formula  symmetry  case  experiment  method  remark  result
CsRbScInO4  P2/m, #10  -  -  r²SCAN+D3(BJ)  -  conduction-band effective mass 0.57 m₀
ilmenite NiTiO3  R-3, #148  ε_[0001] = -1.5%, uniaxial  unstrained NiTiO3 (R-3): saturation moment per atom 0.446 μB (in a saturating field, 1.5 K, pulsed-field magnetisation)  r²SCAN+rVV10  not the ground state  magnetization M 0.40 μB/atom
FrBaF3  R3c, #161  -  -  HSE06  -  volume 25.7 Å^3/atom
ZrAuGe2  P4/nmm, #129  -  -  HSE06  without LO-TO splitting  top zone-centre optical mode 217 cm⁻¹
In2Ga2S5Se  C2  -1.5% uniaxial strain along [100]  -  SCAN0  -  calculated direct band gap 2.047 eV
Ni3In  P63/mmc  -2.4% uniaxial strain along [1-100]  -  WC  -  magnetization M 0.13 μB/atom
Ca4PCl5  C2/m, #12  ε_[100] = +1%, uniaxial  -  MACE-MPA-0 (machine-learned potential)  -  energy relative to the unstrained structure 0.474 meV per atom; uniaxial stress (+ tensile, − compressive) 0.520 GPa
ordered In0.5Ga0.5As  Cm, #8  -  -  MS2  doubtful: it includes the strain energy of another functional's geometry  mixing energy relative to InAs and GaAs in the P63mc structure 7.530 meV per atom
HgPbSe  P3m1, #156  -  -  HSE06  -  calculated VBM–CBM gap 0.00 eV
CuHgAl4  P4/mmm, #123  -  -  r²SCAN  -  ρ_calc 5.805 g/cm³; mean distance to the closest neighbouring atom 2.528 Å; avg. distance from Hg to its 8 NNs 2.683 Å; avg. distance from Cu to its 8 NNs 2.497 Å
RuPd5  P-62m, #189  -  -  HSE06  -  lowest Γ-point phonon frequency excluding acoustic modes (imaginary reported as negative) -287.4 cm⁻¹
Pb3SnS4  R-3m, #166  -  -  r²SCAN  without LO-TO splitting  top zone-centre optical mode 237 cm⁻¹
SiAs  I4mm, #107  lattice fixed to that of GeAs  -  PBEsol  -  electrical resistivity at 300 K 9.3 μΩ·cm
YPd2Al3  P6/mmm, #191  (10-10) biaxial strain, ε = +3%  -  r²SCAN+SOC  -  volume 18.1 Å^3/atom
Ta3NbAsSb3  Cm  -  -  MS1  -  electronic density of states near the Fermi level (within about 0.2 eV) 0.241 states/eV per atom
ZnSe  I4/m, #87  -  ZnSe (F-43m): volume 22.55 Å³/atom (diffraction)  r²SCAN  -  volume 27.0 Å^3/atom
RbMg4PAs2  P4/mmm  -  -  optPBE-vdW  -  volume 25.7 Å^3/atom
RbNa4AuP2  R-3m, #166  -  -  HSE06  -  calculated VBM–CBM gap 1.15 eV
CsLiS  P6_3/mmc, #194  -  -  HSE06  -  calculated VBM–CBM gap 3.35 eV
PbB2HfS6  R-3, #148  -  -  PBEsol  without LO-TO splitting  top zone-centre optical mode 821 cm⁻¹
SiS2F5  C2/m  on the lattice of SiSe2F5  -  HSE06+D3(BJ)  -  calculated VBM–CBM gap 0.00 eV
Cd3Zn3SeTe5  P3m1, #156  ε_[0001] = +1%, uniaxial  -  PBEsol  -  energy relative to the unstrained structure 0.668 meV per atom; uniaxial stress (+ tensile, − compressive) 0.717 GPa
hexagonal FeGe  P6/mmm  -3% biaxial strain in the (10-10) plane  unstrained FeGe (cubic B20, P213): highest zone-centre phonon 290 cm⁻¹ (single crystal, far-infrared reflectivity)  PBEsol  without LO-TO splitting  top zone-centre optical mode 363 cm⁻¹
HfPtS2  R-3m  -  -  PBEsol  -  volume 19.0 Å^3/atom